Simulation summary

## tetragonal PdBe3 (I4/mmm), (1 0 1) facet
r²SCAN results
vacuum work function: 4.55 eV

## TaNi2Se3 (P21/m)
r2SCAN+rVV10 results
bulk modulus B_0: 43 GPa

## monoclinic Tb2NiMnO6 (P21/c), (0 1 0) facet
r2SCAN+U results
specific surface energy: 1.65 J/m^2

## monoclinic Dy3SbO3 (C2/m)
HSE results
remark: 4f levels left out
calculated E_g: 0.95 eV

## monoclinic MgOsO4 (P21/c), (1 1 -1) facet
r²SCAN results
specific surface energy: 0.76 J/m^2

## rutile (TiO2)
HSE results
volume: 10.3 Å^3/atom
measured: volume = 10.41 Å³/atom (diffraction)

## monoclinic SnNb2O6 (C2/c)
HSE results
calculated direct gap E_g^dir: 2.57 eV
bandgap calculated with spin–orbit coupling (SOC): 2.45 eV
measured: optical gap = 2.3 eV (powder, diffuse reflectance)

## SrHfN2 (P4/nmm)
r²SCAN results
enthalpy of formation: -1.62 eV/atom

## trigonal TlPt2S3 (P-3m1)
HSE results
calculated E_g: 1.77 eV

## orthorhombic Cs3(O2)2 (Fdd2)
r²SCAN results
G-modulus: 7 GPa
elastic modulus (E): 19 GPa

## tetragonal CrSnSbO6 (P42nm)
r2SCAN+U results
G-modulus: 110 GPa
elastic modulus (E): 283 GPa

## yavapaiite-type BaGe(PO4)2
r²SCAN results
calculated E_g: 5.34 eV